Relaxed structures from a DFT study of interstitial P in CeO2 (Fm-3m)

They can include metastable forms and reference structures, such as a clean host or a free molecule. Learned potentials proposed many of the starting structures, and made any amorphous part.

A periodic cell (20 Ce, 40 O and 1 P atoms, charge +2, net moment 1 μB), relaxed in HSE06:
61
Lattice="-2.7188 5.4377 8.1565 8.1565 5.4377 2.7188 -8.1565 5.4377 -2.7188" pbc="T T T"
O -6.829 6.751 -1.387
O -4.075 6.803 -1.329
Ce -2.747 2.699 -0.045
Ce -5.451 5.397 -0.013
Ce 0.007 5.444 0.004
Ce -2.678 8.145 -0.029
O -4.081 4.022 1.305
O -1.349 3.997 1.307
O -6.689 6.723 1.32
O -1.311 6.756 1.329
O 4.08 4.093 1.37
O -3.966 6.71 1.356
O 1.368 6.762 1.392
O 4.014 6.779 1.405
O -4.107 9.433 1.359
O -1.38 9.492 1.356
O 1.343 9.466 1.386
O 1.37 4.044 1.456
Ce -0.058 2.592 2.541
Ce -2.649 5.341 2.684
Ce 2.755 5.447 2.734
Ce -5.102 7.931 2.719
Ce -0.028 8.194 2.717
P -7.764 8.734 2.703
Ce -2.732 10.867 2.733
O -6.936 9.368 3.896
O -1.389 4.133 4.011
O 6.771 6.751 4.024
O -1.406 6.949 4.037
O -1.373 12.241 4.004
O -3.997 6.719 4.069
O 4.075 6.74 4.085
O 1.374 6.805 4.064
O -4.127 9.467 4.086
O 1.342 9.502 4.097
O -9.589 9.593 4.119
O -1.383 9.588 4.109
O -4.08 12.2 4.094
O 1.237 3.922 4.237
Ce 2.731 8.157 5.434
Ce 0.033 10.894 5.443
Ce -2.716 13.602 5.415
Ce -0.161 5.827 5.454
Ce -2.756 8.259 5.482
Ce -5.419 10.947 5.481
O -6.817 9.5 6.693
O -4.144 6.817 6.767
O -1.453 6.956 6.832
O 1.352 9.498 6.802
O 4.08 9.463 6.77
O -4.096 9.562 6.788
O -1.356 9.587 6.842
O -4.089 12.245 6.768
O 1.442 12.168 6.833
O -1.384 12.255 6.845
O 1.356 6.816 6.863
Ce 2.714 10.841 8.143
Ce 0.014 8.21 8.209
Ce -0.091 13.508 8.304
O 4.063 9.501 9.491
Ce 5.398 10.849 10.836

A periodic cell (20 Ce, 40 O and 1 P atoms, net moment 1 μB), relaxed in HSE06 with forces of up to 0.17 eV/Å left:
61
Lattice="-2.7188 5.4377 8.1565 8.1565 5.4377 2.7188 -8.1565 5.4377 -2.7188" pbc="T T T"
O -6.864 6.761 -1.413
O -4.15 6.859 -1.3
Ce -2.754 2.699 -0.037
Ce -5.454 5.406 -0.019
Ce -2.694 8.135 -0.033
O -4.077 4.019 1.334
O -1.355 4 1.315
O -6.726 6.688 1.262
O -3.948 6.68 1.335
O -4.071 9.486 1.312
O -1.305 6.755 1.35
O 1.363 6.761 1.375
O 4.01 6.772 1.415
O -1.373 9.488 1.36
O 1.322 9.469 1.395
O 1.356 4.047 1.451
Ce -0.066 2.601 2.545
Ce -2.669 5.351 2.696
Ce 2.764 5.44 2.736
Ce -5.125 7.951 2.716
Ce -0.023 8.188 2.727
P -7.639 8.681 2.703
Ce -2.72 10.869 2.737
O -6.905 9.411 3.917
O -1.431 4.127 3.991
O 1.371 6.79 4.041
O 6.759 6.757 4.039
O -1.397 6.946 4.041
O -1.344 12.247 4.017
O -4.017 12.262 4.035
O -3.979 6.689 4.119
O 4.067 6.749 4.076
O -4.002 9.461 4.056
O 1.36 9.485 4.102
O -9.621 9.585 4.148
O -1.331 9.588 4.111
O 1.261 3.967 4.207
Ce -0.168 5.767 5.444
Ce 2.721 8.156 5.438
Ce -5.442 10.914 5.444
Ce 0.032 10.894 5.445
Ce -2.705 13.609 5.415
Ce -2.751 8.24 5.485
O -4.157 6.799 6.795
O -1.469 6.931 6.82
O 1.291 6.894 6.794
O -6.878 9.441 6.767
O -4.052 9.5 6.837
O 1.349 9.522 6.788
O 4.053 9.471 6.79
O -1.344 9.586 6.838
O -1.373 12.249 6.827
O -4.041 12.292 6.82
O 1.403 12.158 6.883
Ce 2.707 10.851 8.141
Ce 0.005 8.206 8.191
Ce -2.73 10.88 8.151
Ce -0.1 13.506 8.304
O 1.345 9.54 9.501
O 4.041 9.512 9.494
Ce 5.392 10.846 10.837

A periodic cell (20 Ce, 40 O and 1 P atoms, charge -3), relaxed in HSE06:
61
Lattice="-2.7188 5.4377 8.1565 8.1565 5.4377 2.7188 -8.1565 5.4377 -2.7188" pbc="T T T"
O -6.809 6.804 -1.415
O -4.095 6.802 -1.359
O -4.075 4.065 -1.313
Ce -0.012 0.014 0
Ce -2.719 2.718 -0.003
Ce -5.426 5.421 -0.006
Ce -0.012 5.421 0.001
Ce -2.718 8.156 -0.004
O -6.672 6.679 1.23
O -1.363 4.064 1.308
O 1.348 4.07 1.304
O -4.076 4.072 1.372
O 4.062 4.072 1.36
O -4.029 6.809 1.354
O -1.343 6.801 1.354
O 1.37 6.803 1.409
O 4.082 6.81 1.405
O -4.028 9.502 1.353
O -1.343 9.509 1.354
O 1.371 9.507 1.41
Ce 0.007 2.717 2.689
Ce -2.722 5.453 2.704
Ce 2.731 5.453 2.712
P -8.156 8.157 2.716
Ce -5.411 8.155 2.722
Ce 0.014 8.156 2.73
Ce -2.722 10.859 2.704
O -1.484 4.196 3.951
O 1.485 4.196 3.95
O 6.794 6.809 4.026
O -1.484 12.117 3.95
O -4.026 6.804 4.065
O -1.331 6.832 4.072
O 1.363 6.831 4.104
O 4.081 6.801 4.091
O -4.026 9.508 4.065
O -1.331 9.481 4.071
O 1.362 9.481 4.105
O -4.13 12.241 4.086
O -9.641 9.632 4.202
O -6.671 9.632 4.201
Ce 0 5.463 5.435
Ce -2.704 8.156 5.421
Ce 2.705 8.155 5.449
Ce 0 10.849 5.435
Ce -5.434 10.891 5.447
Ce -2.746 13.593 5.428
O -4.081 6.802 6.779
O -1.362 6.83 6.765
O 1.332 6.83 6.798
O -4.081 9.509 6.778
O -1.363 9.48 6.766
O 1.331 9.48 6.797
O 4.026 9.507 6.805
O -4.127 12.247 6.797
O -1.484 12.115 6.919
O 1.484 12.114 6.918
Ce -0.013 8.156 8.139
Ce 2.722 10.858 8.165
Ce -0.007 13.594 8.181
O 4.029 9.502 9.515

A periodic cell (20 Ce, 40 O and 1 P atoms, charge +5), relaxed in DD-RSH-CAM with forces of up to 0.15 eV/Å left:
61
Lattice="-2.7188 5.4377 8.1565 8.1565 5.4377 2.7188 -8.1565 5.4377 -2.7188" pbc="T T T"
O -6.46 4.717 -1.67
O -4.024 3.945 -1.215
Ce -2.731 2.729 -0.012
Ce -0.09 5.492 0.022
Ce -2.723 8.178 0.124
Ce -5.332 5.256 0.463
O 1.403 4.39 1.268
O -4.065 6.803 1.307
O -1.316 9.404 1.326
O 1.28 1.64 1.383
O -1.333 4.012 1.378
O 4.074 3.968 1.381
O -6.771 6.687 1.409
O 1.348 7.176 1.397
O -4.069 9.559 1.375
O -3.999 4.07 1.529
O -1.366 6.72 1.514
Ce 7.737 5.336 2.607
Ce 2.747 5.501 2.733
Ce -5.479 8.164 2.694
Ce -2.753 10.912 2.707
Ce -0.111 2.809 2.773
Ce -2.677 5.413 2.843
Ce -0.08 8.021 2.883
O 6.717 6.69 4.037
O -4.108 6.793 4.008
O -9.639 9.366 4.035
O 1.361 9.387 4.039
O -1.42 9.595 4.033
O 1.333 3.983 4.069
O -1.344 4.144 4.085
O 1.315 6.657 4.075
O 4.032 6.839 4.083
O -4.136 9.486 4.077
O -6.827 9.598 4.108
O -4.023 12.147 4.115
O -1.343 12.341 4.058
O -1.369 6.848 4.322
Ce -2.823 8.295 5.346
Ce 0.087 5.347 5.413
Ce -5.384 10.831 5.403
Ce -0.081 10.96 5.364
Ce 2.752 8.051 5.525
Ce -2.744 13.598 5.477
P -8.739 11.538 6.054
O -7.327 11.882 6.476
O -4.002 6.843 6.729
O -1.375 9.423 6.708
O 1.366 9.722 6.74
O 1.487 6.919 6.76
O -4.056 9.593 6.775
O -1.43 12.113 6.805
O 1.319 12.355 6.779
O 4.089 9.483 6.877
O -4.309 12.28 6.879
O -0.942 6.412 7.335
Ce 0.076 8.666 8.052
Ce 2.733 10.966 8.061
Ce 0.023 13.534 8.118
O 3.932 9.548 9.518
O 1.376 12.123 9.48

A periodic cell (20 Ce, 40 O and 1 P atoms, charge +4, net moment 1 μB), relaxed in DD-RSH-CAM with forces of up to 0.15 eV/Å left:
61
Lattice="-2.7188 5.4377 8.1565 8.1565 5.4377 2.7188 -8.1565 5.4377 -2.7188" pbc="T T T"
O -6.434 4.729 -1.68
O -4.003 3.993 -1.218
Ce -2.729 2.73 -0.016
Ce -0.081 5.483 0.017
Ce -2.761 8.14 0.078
Ce -5.337 5.255 0.468
O 1.383 4.377 1.282
O 1.276 1.645 1.38
O -1.346 3.999 1.379
O -6.805 6.693 1.391
O -4.123 6.737 1.417
O 1.357 7.183 1.4
O -1.246 9.441 1.383
O -4.143 9.6 1.412
O -4.008 4.046 1.522
O -1.327 6.662 1.551
Ce 7.738 5.309 2.62
Ce 2.737 5.519 2.734
Ce -5.481 8.161 2.694
Ce -2.753 10.892 2.694
Ce -0.119 2.803 2.77
Ce -2.697 5.407 2.843
Ce -0.102 8.023 2.874
O 6.706 6.696 4.041
O -9.621 9.363 4.034
O 1.352 9.39 4.028
O 1.308 3.981 4.072
O -1.354 4.136 4.087
O 1.313 6.66 4.084
O -4.097 6.8 4.056
O 4.031 6.841 4.062
O -4.137 9.478 4.094
O -6.824 9.595 4.106
O -1.432 9.58 4.058
O -4.026 12.144 4.074
O -1.357 12.331 4.06
O -1.372 6.836 4.341
Ce 0.08 5.34 5.41
Ce -2.828 8.273 5.359
Ce -5.369 10.828 5.402
Ce -0.086 10.964 5.357
Ce 2.748 8.039 5.522
Ce -2.746 13.58 5.476
P -8.727 11.557 6.053
O -7.32 11.923 6.489
O -4.006 6.833 6.749
O -1.382 9.433 6.717
O 1.367 9.723 6.71
O 1.489 6.925 6.772
O -4.055 9.558 6.785
O -1.386 12.118 6.816
O -4.184 12.209 6.784
O 1.331 12.355 6.776
O 4.079 9.474 6.858
O -0.937 6.421 7.334
Ce 0.078 8.687 8.04
Ce 2.731 10.965 8.077
Ce 0.031 13.543 8.116
O 1.321 9.544 9.458
O 3.97 9.559 9.467
O 1.379 12.187 9.477

A periodic cell (20 Ce, 40 O and 1 P atoms, charge +3), relaxed in DD-RSH-CAM with forces of up to 0.16 eV/Å left:
61
Lattice="-2.7188 5.4377 8.1565 8.1565 5.4377 2.7188 -8.1565 5.4377 -2.7188" pbc="T T T"
O -4.09 4.073 -1.326
O -4.076 6.801 -1.343
Ce -2.77 2.761 -0.085
Ce 0.044 5.349 0.049
Ce -5.421 5.394 0.066
Ce -2.748 8.013 0.058
P 0.294 2.115 0.256
O -0.943 1.354 0.938
O 1.364 1.626 1.342
O -4.119 4.073 1.339
O -4.086 6.739 1.345
O 1.335 6.847 1.344
O -6.796 6.819 1.363
O 4.023 6.808 1.386
O -1.416 9.396 1.393
O -4.114 9.477 1.381
O 1.354 9.499 1.401
O -1.397 4.032 1.475
O 1.484 4.24 1.486
O -1.356 6.718 1.466
Ce -2.695 5.388 2.739
Ce 2.775 5.473 2.727
Ce -5.421 8.126 2.739
Ce 0.029 8.066 2.81
Ce -2.793 10.765 2.77
Ce 0.011 2.873 2.984
O -4.017 6.805 3.999
O -1.393 12.245 3.951
O 1.475 6.78 4.096
O 4.3 6.793 4.11
O -9.464 9.4 4.079
O -6.761 9.535 4.126
O -4.062 9.498 4.076
O -1.385 9.511 4.076
O 1.361 9.498 4.09
O -4.133 12.18 4.109
O -1.321 4.089 4.169
O 1.335 4.104 4.198
O -1.272 6.804 4.291
Ce -2.773 8.194 5.384
Ce 2.782 8.164 5.428
Ce -0.003 10.839 5.43
Ce -2.74 13.461 5.405
Ce 0.089 5.411 5.493
Ce -5.452 10.866 5.493
O -4.243 6.871 6.598
O -1.351 12.154 6.746
O 1.257 6.848 6.811
O -1.21 9.489 6.767
O 4.14 9.47 6.779
O -4.098 9.552 6.776
O 1.476 9.553 6.777
O 1.393 12.24 6.812
O -4.076 12.181 6.863
O -1.74 6.77 7.186
Ce 2.79 10.932 8.114
Ce -2.763 15.727 8.125
Ce 0.294 8.357 8.182
Ce 0.039 13.51 8.158
O 4.101 9.368 9.481
O 1.474 9.537 9.513

A periodic cell (20 Ce, 40 O and 1 P atoms, charge +2, net moment 1 μB), relaxed in DD-RSH-CAM with forces of up to 0.11 eV/Å left:
61
Lattice="-2.7188 5.4377 8.1565 8.1565 5.4377 2.7188 -8.1565 5.4377 -2.7188" pbc="T T T"
O -6.844 6.765 -1.407
O -4.076 6.801 -1.346
Ce -2.75 2.701 -0.044
Ce -5.454 5.4 -0.016
Ce -2.677 8.147 -0.028
O -4.082 4.033 1.311
O -1.349 4.002 1.296
O -6.69 6.69 1.292
O -3.977 6.725 1.342
O -1.317 6.763 1.342
O 1.366 4.053 1.446
O 4.076 4.091 1.366
O 1.366 6.772 1.396
O 4.009 6.776 1.418
O -4.093 9.446 1.356
O -1.368 9.501 1.358
O 1.357 9.469 1.397
Ce -0.064 2.599 2.532
Ce -2.661 5.34 2.675
Ce 2.759 5.445 2.732
Ce -5.102 7.931 2.715
Ce -0.029 8.197 2.723
P -7.698 8.728 2.705
Ce -2.734 10.875 2.74
O -6.904 9.383 3.912
O -1.426 4.151 3.992
O 6.754 6.766 4.04
O -1.37 12.251 4.019
O -3.986 6.73 4.061
O 4.057 6.749 4.09
O 1.339 6.778 4.084
O -1.385 6.927 4.07
O -4.112 9.477 4.082
O 1.341 9.48 4.101
O -9.614 9.62 4.137
O -1.38 9.581 4.104
O -4.086 12.208 4.096
O 1.262 3.937 4.219
Ce 2.719 8.153 5.436
Ce 0.039 10.896 5.442
Ce -2.702 13.619 5.417
Ce -0.178 5.807 5.451
Ce -2.756 8.266 5.481
Ce -5.409 10.949 5.485
O -6.805 9.491 6.695
O -4.134 6.809 6.773
O 1.325 6.791 6.834
O -1.429 6.936 6.799
O 1.343 9.477 6.8
O 4.059 9.47 6.778
O -4.092 9.557 6.786
O -1.361 9.582 6.837
O -4.087 12.234 6.772
O -1.375 12.267 6.846
O 1.452 12.135 6.857
Ce 2.714 10.833 8.143
Ce 0.012 8.212 8.203
Ce -2.712 10.886 8.157
Ce -0.086 13.508 8.313
O 4.057 9.489 9.5
Ce 5.39 10.845 10.841

A periodic cell (20 Ce, 40 O and 1 P atoms, charge +1), relaxed in DD-RSH-CAM:
61
Lattice="-2.7188 5.4377 8.1565 8.1565 5.4377 2.7188 -8.1565 5.4377 -2.7188" pbc="T T T"
O -6.85 6.777 -1.431
Ce -2.751 2.704 -0.04
Ce -5.45 5.402 -0.021
Ce -2.684 8.145 -0.022
O -6.709 6.647 1.232
O -4.081 4.038 1.312
O -1.345 4.012 1.276
O -3.996 6.736 1.331
O -1.327 6.77 1.34
O 1.356 4.053 1.433
O 4.059 4.08 1.367
O 1.361 6.769 1.386
O 4.005 6.781 1.444
O -4.063 9.474 1.353
O -1.356 9.506 1.366
O 1.369 9.464 1.412
Ce -0.062 2.621 2.538
Ce -2.685 5.365 2.674
Ce -5.171 7.961 2.716
Ce -0.021 8.192 2.737
P -7.616 8.702 2.714
Ce -2.735 10.871 2.74
Ce 2.75 5.433 2.751
O -1.475 4.153 3.949
O -6.862 9.438 3.953
O -1.356 12.262 4.037
O -3.999 6.736 4.068
O 1.341 6.784 4.078
O 4.056 6.755 4.103
O 6.752 6.781 4.058
O -1.381 6.911 4.066
O -4.077 9.498 4.081
O 1.346 9.467 4.113
O -1.365 9.578 4.104
O -4.077 12.21 4.099
O 1.295 3.994 4.187
O -9.66 9.623 4.174
Ce -0.169 5.722 5.442
Ce 2.706 8.146 5.442
Ce 0.048 10.908 5.439
Ce -2.675 13.637 5.417
Ce -2.747 8.245 5.467
Ce -5.41 10.937 5.464
O -6.799 9.48 6.704
O -4.13 6.805 6.787
O 1.336 6.795 6.82
O -1.418 6.921 6.779
O -4.094 9.549 6.774
O 1.332 9.463 6.799
O 4.036 9.473 6.787
O -1.367 9.583 6.831
O -6.793 12.231 6.796
O -4.079 12.229 6.775
O -1.364 12.277 6.834
O 1.429 12.09 6.924
Ce -2.719 10.885 8.147
Ce 0.007 8.198 8.182
Ce 2.712 10.827 8.151
Ce -0.079 13.506 8.313
O 4.036 9.482 9.507
Ce 5.388 10.849 10.847

A periodic cell (20 Ce, 40 O and 1 P atoms, net moment 1 μB), relaxed in DD-RSH-CAM:
61
Lattice="-2.7188 5.4377 8.1565 8.1565 5.4377 2.7188 -8.1565 5.4377 -2.7188" pbc="T T T"
O -6.856 6.79 -1.44
O -4.095 6.814 -1.35
Ce -2.755 2.704 -0.038
Ce -5.455 5.398 -0.017
Ce -2.699 8.148 -0.017
O -6.73 6.652 1.218
O -4.081 4.032 1.34
O -1.351 4.016 1.276
O -4.009 6.729 1.34
O -1.35 6.774 1.341
O 1.352 4.042 1.417
O 4.049 4.075 1.372
O 1.308 6.712 1.435
O -4.072 9.472 1.359
O -1.38 9.5 1.371
O 4.07 6.732 1.485
O 1.31 9.532 1.452
Ce -0.06 2.619 2.529
Ce -2.685 5.362 2.676
Ce 2.743 5.449 2.738
Ce -5.17 7.953 2.73
Ce -0.01 8.182 2.726
P -7.595 8.716 2.705
Ce -2.74 10.866 2.736
O -1.47 4.144 3.943
O -6.807 9.491 3.899
O 6.743 6.776 4.047
O -1.354 12.269 4.006
O 1.277 3.982 4.147
O -3.975 6.74 4.072
O 1.349 6.79 4.104
O 4.051 6.758 4.128
O -1.368 6.907 4.066
O -4.059 9.493 4.088
O 1.352 9.463 4.13
O -1.357 9.583 4.103
O -9.704 9.673 4.114
O -4.069 12.207 4.111
Ce -0.169 5.723 5.447
Ce 0.04 10.899 5.435
Ce -2.681 13.625 5.411
Ce 2.707 8.146 5.454
Ce -2.734 8.246 5.471
Ce -5.414 10.937 5.486
O -4.106 6.813 6.78
O 1.338 6.796 6.837
O -1.404 6.926 6.778
O 1.335 9.448 6.809
O -4.064 9.543 6.772
O 4.042 9.474 6.797
O -6.733 9.553 6.769
O -1.352 9.568 6.831
O -4.113 12.226 6.788
O -1.43 12.213 6.75
O 1.49 12.045 6.859
Ce 0.005 8.201 8.184
Ce 2.716 10.823 8.165
Ce -2.714 10.886 8.152
Ce -0.062 13.536 8.266
O 4.016 9.476 9.521
Ce 5.38 10.852 10.855

A periodic cell (20 Ce, 40 O and 1 P atoms, charge -1), relaxed in DD-RSH-CAM with forces of up to 0.18 eV/Å left:
61
Lattice="-2.7188 5.4377 8.1565 8.1565 5.4377 2.7188 -8.1565 5.4377 -2.7188" pbc="T T T"
O -6.834 6.786 -1.432
Ce -2.725 2.712 0.002
Ce -5.428 5.42 -0.037
Ce -0.016 5.405 0.007
Ce -2.698 8.156 -0.019
O -6.665 6.687 1.185
O 1.336 4.035 1.264
O -4.094 4.052 1.331
O -1.37 4.054 1.324
O -4.017 6.773 1.319
O -1.344 6.806 1.331
O 4.06 4.083 1.369
O 1.353 6.771 1.441
O 4.069 6.82 1.416
O -3.988 9.48 1.38
O -1.325 9.544 1.359
O 1.384 9.475 1.433
Ce -5.295 8.071 2.629
Ce 0.042 2.741 2.72
Ce -2.716 5.427 2.683
Ce 2.75 5.433 2.721
Ce 8.123 5.464 2.728
Ce -0.018 8.197 2.74
Ce -2.709 10.908 2.737
P -7.908 8.388 2.959
O -1.484 4.207 3.947
O 1.482 4.192 3.862
O -6.939 9.344 3.925
O -4.023 6.808 4.039
O -1.367 6.885 4.041
O 4.067 6.772 4.104
O 6.764 6.826 4.125
O 1.329 6.864 4.108
O -4.133 9.546 4.091
O 1.326 9.512 4.132
O -1.399 9.573 4.065
O -4.028 12.252 4.091
O -1.304 12.283 4.13
O -9.723 9.657 4.2
Ce -0.081 5.575 5.355
Ce -2.731 8.198 5.43
Ce 2.709 8.14 5.451
Ce -5.414 10.915 5.463
Ce 0.034 10.869 5.47
Ce -2.689 13.634 5.47
O -1.357 6.876 6.73
O -6.759 9.523 6.731
O -1.336 9.52 6.738
O 1.394 6.69 6.806
O -4.084 6.794 6.809
O 1.353 9.376 6.808
O -4.064 9.511 6.795
O 4.043 9.509 6.808
O -6.821 12.246 6.788
O -4.155 12.222 6.754
O 1.46 11.972 6.91
O -1.528 12.138 6.932
Ce -0.015 8.146 8.137
Ce 2.726 10.828 8.168
Ce -0.079 13.5 8.284
O 4.017 9.47 9.517

A periodic cell (20 Ce, 40 O and 1 P atoms, charge -3), relaxed in DD-RSH-CAM:
61
Lattice="-2.7188 5.4377 8.1565 8.1565 5.4377 2.7188 -8.1565 5.4377 -2.7188" pbc="T T T"
O -6.82 6.806 -1.422
O -4.065 4.057 -1.321
Ce -0.015 0.023 0.009
Ce -2.719 2.718 -0.004
Ce -5.423 5.415 -0.015
Ce -0.015 5.413 0.01
Ce -2.719 8.156 -0.003
O -6.66 6.66 1.204
O -1.374 4.056 1.315
O 1.337 4.068 1.298
O -4.037 6.818 1.343
O -4.036 9.494 1.343
O -4.083 4.077 1.371
O -1.344 6.795 1.36
O 1.382 6.806 1.415
O 4.092 6.818 1.397
O -1.344 9.515 1.361
O 1.383 9.505 1.416
Ce -0.004 2.718 2.713
Ce -2.731 5.46 2.701
Ce 2.734 5.46 2.703
P -8.157 8.157 2.716
Ce -5.435 8.155 2.711
Ce 0.021 8.156 2.743
Ce -2.731 10.851 2.701
O -1.51 4.216 3.938
O 1.497 4.216 3.924
O -1.51 12.095 3.939
O 6.783 6.818 4.034
O -4.019 6.806 4.053
O -1.327 6.833 4.077
O 1.357 6.833 4.108
O 4.074 6.796 4.09
O -4.02 9.506 4.053
O -1.327 9.479 4.076
O 1.357 9.479 4.108
O -4.136 12.243 4.097
O -9.654 9.652 4.228
O -6.645 9.653 4.212
Ce 0 5.444 5.434
Ce -2.693 8.156 5.414
Ce -5.425 10.897 5.45
Ce 0 10.869 5.435
Ce -2.721 13.594 5.44
Ce 2.692 8.156 5.456
O -4.073 6.796 6.78
O -1.356 6.832 6.761
O 1.328 6.832 6.793
O -4.073 9.516 6.779
O -1.357 9.478 6.761
O 1.328 9.478 6.793
O 4.02 9.505 6.817
O -6.812 12.235 6.789
O -4.12 12.256 6.808
O -1.496 12.094 6.945
O 1.51 12.095 6.93
Ce -0.022 8.156 8.128
Ce 2.731 10.853 8.168
Ce 0.005 13.593 8.156
O 1.344 9.516 9.509
O 4.036 9.494 9.526

A periodic cell (20 Ce and 40 O atoms), relaxed in DD-RSH-CAM:
60
Lattice="-2.7188 5.4377 8.1565 8.1565 5.4377 2.7188 -8.1565 5.4377 -2.7188" pbc="T T T"
O -4.086 4.042 -1.343
O -4.09 6.762 -1.347
O -6.808 6.872 -1.338
Ce -0.007 0.016 0.018
Ce -2.726 2.74 0.017
Ce -5.445 5.459 0.016
Ce -0.005 5.456 0.018
Ce -2.731 8.178 0.015
O -1.367 4.041 1.379
O 4.071 4.043 1.381
O -4.087 4.153 1.379
O 1.354 4.158 1.373
O -6.801 6.76 1.38
O -1.367 6.76 1.377
O 4.073 6.763 1.378
O -4.085 6.874 1.372
O 1.356 6.876 1.377
O -1.37 9.475 1.374
O -4.085 9.592 1.383
O 1.353 9.591 1.377
Ce -0.006 2.742 2.734
Ce -2.727 5.458 2.737
Ce 2.713 5.458 2.737
Ce -5.446 8.174 2.737
Ce -0.01 8.176 2.735
Ce -2.725 10.894 2.738
O 1.352 4.042 4.094
O -1.367 4.156 4.095
O -4.089 6.761 4.093
O 1.349 6.761 4.095
O 6.783 6.758 4.094
O -1.368 6.875 4.1
O 4.066 6.875 4.097
O -9.521 9.479 4.096
O -4.084 9.477 4.104
O 1.352 9.477 4.096
O -6.803 9.593 4.093
O -1.367 9.593 4.094
O -4.08 12.199 4.097
O -1.362 12.314 4.095
Ce -0.007 5.46 5.455
Ce -2.725 8.176 5.457
Ce 2.709 8.175 5.46
Ce -5.445 10.894 5.456
Ce -0.008 10.896 5.457
Ce -2.723 13.614 5.459
O -1.362 6.759 6.82
O -4.085 6.873 6.813
O 1.353 6.871 6.816
O -1.369 9.478 6.812
O 4.07 9.477 6.817
O -4.085 9.591 6.817
O 1.349 9.59 6.817
O -1.368 12.197 6.816
O -4.09 12.312 6.817
O 1.35 12.31 6.817
Ce -0.01 8.176 8.176
Ce 2.71 10.893 8.174
Ce -0.006 13.615 8.173
O 4.07 9.59 9.532

A periodic cell (20 Ce, 40 O and 1 P atoms, charge +1), relaxed in HSE06:
61
Lattice="-2.7188 5.4377 8.1565 8.1565 5.4377 2.7188 -8.1565 5.4377 -2.7188" pbc="T T T"
O -6.838 6.775 -1.421
Ce -2.75 2.703 -0.038
Ce -5.446 5.399 -0.021
Ce -2.685 8.144 -0.025
O -6.707 6.662 1.245
O -4.082 4.023 1.308
O -1.346 4.01 1.282
O -3.982 6.719 1.33
O -1.316 6.769 1.336
O 1.357 4.049 1.439
O 4.058 4.082 1.371
O 1.364 6.763 1.391
O 4.014 6.785 1.435
O -4.07 9.467 1.353
O -1.365 9.497 1.366
O 1.356 9.463 1.404
Ce -0.06 2.619 2.539
Ce -2.683 5.364 2.677
Ce -5.164 7.956 2.719
Ce -0.02 8.188 2.732
P -7.634 8.684 2.713
Ce -2.733 10.868 2.736
Ce 2.748 5.43 2.751
O -6.879 9.427 3.945
O -1.454 4.159 3.958
O 6.758 6.767 4.048
O -1.357 12.264 4.029
O -3.996 6.729 4.079
O 4.059 6.746 4.101
O 1.345 6.782 4.08
O -1.385 6.922 4.062
O -4.086 9.497 4.087
O 1.346 9.473 4.11
O -1.367 9.585 4.105
O -4.077 12.209 4.097
O 1.282 3.984 4.198
O -9.647 9.629 4.16
Ce -0.171 5.727 5.443
Ce 2.713 8.145 5.441
Ce 0.04 10.903 5.441
Ce -2.688 13.633 5.416
Ce -2.752 8.245 5.468
Ce -5.413 10.935 5.458
O -6.809 9.491 6.704
O -4.131 6.817 6.787
O 1.337 6.791 6.824
O -1.423 6.932 6.789
O 1.336 9.469 6.8
O 4.048 9.467 6.779
O -4.101 9.556 6.776
O -1.367 9.591 6.835
O -6.789 12.235 6.795
O -4.076 12.242 6.776
O -1.366 12.281 6.838
O 1.428 12.106 6.91
Ce 0.009 8.199 8.186
Ce 2.714 10.834 8.152
Ce -2.72 10.887 8.15
Ce -0.083 13.509 8.314
O 4.04 9.497 9.501
Ce 5.391 10.855 10.848

A periodic cell (20 Ce, 40 O and 1 P atoms, net moment 1 μB), relaxed in HSE06:
61
Lattice="-2.7188 5.4377 8.1565 8.1565 5.4377 2.7188 -8.1565 5.4377 -2.7188" pbc="T T T"
O -6.838 6.774 -1.42
O -4.097 6.822 -1.346
Ce -2.752 2.703 -0.035
Ce -5.452 5.398 -0.014
Ce -2.698 8.145 -0.02
O -4.086 4.015 1.335
O -1.353 4.009 1.291
O -6.742 6.689 1.251
O -3.969 6.69 1.324
O -1.323 6.77 1.33
O -4.069 9.481 1.337
O 1.355 4.031 1.436
O 4.054 4.081 1.364
O 1.325 6.706 1.426
O -1.384 9.491 1.363
O 1.302 9.521 1.435
O 4.074 6.745 1.471
Ce -0.061 2.603 2.536
Ce -2.672 5.357 2.684
Ce 2.752 5.453 2.736
Ce -5.139 7.944 2.729
Ce -0.011 8.186 2.717
P -7.624 8.701 2.701
Ce -2.736 10.865 2.734
O -6.866 9.446 3.896
O -1.427 4.134 3.967
O 6.76 6.755 4.03
O -1.386 6.943 4.034
O -1.367 12.261 3.992
O -3.964 6.701 4.109
O 1.373 6.803 4.083
O 4.067 6.756 4.128
O -4.074 9.502 4.11
O 1.35 9.484 4.123
O -9.669 9.64 4.092
O -1.361 9.592 4.106
O -4.073 12.207 4.109
O 1.26 3.962 4.181
Ce -0.172 5.759 5.445
Ce 2.716 8.148 5.45
Ce 0.024 10.887 5.437
Ce -2.703 13.611 5.412
Ce -2.746 8.248 5.475
Ce -5.417 10.942 5.484
O -4.118 6.824 6.781
O -1.437 6.95 6.81
O 1.342 9.465 6.805
O 4.061 9.46 6.786
O -6.751 9.558 6.762
O -4.072 9.555 6.787
O -1.347 9.578 6.838
O 1.449 12.088 6.843
O -4.119 12.243 6.783
O -1.448 12.219 6.753
O 1.351 6.799 6.855
Ce 0.008 8.201 8.192
Ce 2.716 10.838 8.154
Ce -2.713 10.888 8.156
Ce -0.078 13.524 8.272
O 4.024 9.496 9.507
Ce 5.391 10.853 10.842
